{"compound": "ordered Ga0.5Al0.5N", "space_group": "P4/mmm, tetragonal", "system": "Va_N^0 (next to 2 Al and 4 Ga), biaxial ε∥ = +0.8% on (001), 32 atoms/cell", "method": "GGA-PBEsol", "average nearest-neighbor outward relaxation at the defect site [Å]": 0.011, "greatest distance moved by any host atom [Å]": 0.102}
{"compound": "In4NP3", "space_group": "R3m", "system": "(11-20) surface, 6.1 Å film", "method": "SevenNet-l3i5 (machine-learned potential)", "surface energy γ [J/m²]": 0.53}
{"compound": "RuAl", "space_group": "R-3m", "system": "Ga substituting for Al, under -1.5% of biaxial strain in the (111) plane, 1 in 16", "method": "GGA-PBE", "remark": "doubtful: it includes the strain energy of another functional's geometry", "energy of substitution [eV]": 0.74}
{"compound": "r-BN", "space_group": "R3m", "system": "sheet, 1 layer", "method": "rev-vdW-DF2", "ionization potential (IP) [eV]": 5.98}
{"compound": "PbSnTe2", "space_group": "Cmmm, orthorhombic", "system": "Pb_Sn^0, biaxially strained by -1% in the (110) plane ({100} in cubic notation), cell of 32 atoms, elemental reference states", "method": "GGA-PBE", "remark": "doubtful: it includes the strain energy of another functional's geometry", "E_f [eV]": -0.14}
{"compound": "SrLaCuO4 (100)", "space_group": "I4mm, tetragonal", "system": "thickness t = 5.7 Å", "method": "DFT-LDA", "surface energy γ [J/m²]": 1.42}
{"compound": "YScInN3", "space_group": "P3m1", "method": "revPBE", "calculated VBM–CBM gap [eV]": 1.20}
{"compound": "EuPbS2", "space_group": "R-3m, rhombohedral", "system": "Li_Pb, x_Li = 25%", "method": "WC", "total magnetic moment per cell [μB]": 27, "largest single-site spin moment (m_max) [μB]": 6.660}
{"compound": "rock-salt SrTe", "space_group": "Fm-3m", "system": "Hg substituting for Sr, 1 in 16", "method": "GGA-PBEsol", "energy of substitution [eV]": 4.33}
{"compound": "ordered Zn0.5Cd0.5S0.75Se0.25", "space_group": "Cm, monoclinic", "method": "PET-OMAD-S (machine-learned potential)", "bulk modulus B0 [GPa]": 63}
{"compound": "HgZn2Sn3P6", "space_group": "P-4m2, tetragonal", "system": "Ga_Sn (site 2 of 2), 1 out of 6", "method": "HSE03", "remark": "doubtful: a missing or small moment may come from starting with too little spin, or none", "total magnetic moment per cell [μB]": 0.000, "largest single-site spin moment (m_max) [μB]": 0.000}
{"compound": "ordered In0.75Ga0.25P0.5As0.5 (010)", "space_group": "Cm, monoclinic", "system": "thickness t = 6.2 Å", "method": "HSE06@PBE", "ionization potential (IP) [eV]": 5.44}
{"compound": "CaCl2", "space_group": "R-3m, rhombohedral", "system": "Se_Cl, 1 out of 32", "measured": "undoped CaCl2 (Pnnm): band gap = 10.5 eV (single crystal, XPS and quantum yield)", "method": "HSE03", "calculated width of the largest electronic gap close to EF [eV]": 4.086, "calculated HOMO-LUMO gap [eV]": 1.238, "total magnetic moment per cell [μB]": 1, "largest single-site spin moment (m_max) [μB]": 0.509}
{"compound": "CsCl-type LiAg", "measured": "volume = 15.90 Å³/atom (diffraction)", "method": "r²SCAN", "volume per atom [Å³/atom]": 15.7}
{"compound": "Al2Se3", "space_group": "R3, rhombohedral", "system": "Sb_Se (site 2 of 4), 1 out of 24", "method": "r²SCAN", "total magnetic moment per cell [μB]": 0.999, "largest single-site spin moment (m_max) [μB]": 0.075}
{"compound": "β-Si3N4", "space_group": "P63/m", "system": "B substituting for Si, 1 in 12", "method": "PBE+D3", "remark": "doubtful: it includes the strain energy of another functional's geometry", "energy of substitution [eV]": 2.65}
{"compound": "CoNiSi4", "space_group": "P4/mmm", "system": "neutral Ni-on-Si antisite, 24-atom cell, from the pure elements", "method": "GGA-PBE", "remark": "doubtful: it includes the strain energy of another functional's geometry", "E_f [eV]": 0.88}
{"compound": "NiAl", "system": "(110) surface slab, ca. 12 Å thick, outermost aluminum exchanged for copper", "method": "WC", "density of states within about 0.2 eV of the Fermi energy [states/eV per atom]": 0.546}
{"compound": "ordered Ga0.5Al0.5Sb0.5As0.5", "space_group": "Pm, monoclinic", "method": "GGA-PBE", "Sb–neighbour distance averaged over the 4 closest atoms [Å]": 2.652, "As–neighbour distance averaged over the 4 closest atoms [Å]": 2.530}
{"compound": "B1 CsCl (001)", "system": "thickness t = 10.4 Å", "measured": "CsCl (Pm-3m): ionisation energy = 7.71 eV (photoelectric threshold)", "method": "r²SCAN+D3(BJ)", "ionization potential (IP) [eV]": 6.11}
{"compound": "ordered Zr0.2Ti0.8N (001)", "space_group": "I4/m, tetragonal", "system": "thickness t = 4.3 Å", "method": "GGA-PBE", "density of states within about 0.2 eV of the Fermi energy [states/eV per atom]": 0.498}
{"compound": "ordered ZrSnS0.5Se3.5", "space_group": "Cm, monoclinic", "system": "2D form, 2L", "method": "PBE+D3(BJ)", "average nearest-neighbor distance ⟨dNN⟩ [Å]": 2.651, "geometric thickness (center to center of the outermost atoms) [Å]": 9.317, "average interlayer distance d [Å]": 6.064}
{"compound": "delafossite CuInO2", "space_group": "R-3m", "system": "(10-10) surface, 6.8 Å film", "method": "revPBE+D3(BJ)", "remark": "doubtful: it includes the strain energy of another functional's geometry", "surface energy γ [J/m²]": 1.56}
{"compound": "Hf2ZrCN (11-20)", "space_group": "R3m, rhombohedral", "system": "thickness t = 6.5 Å", "method": "r²SCAN", "density of states within about 0.2 eV of the Fermi energy [states/eV per atom]": 0.756}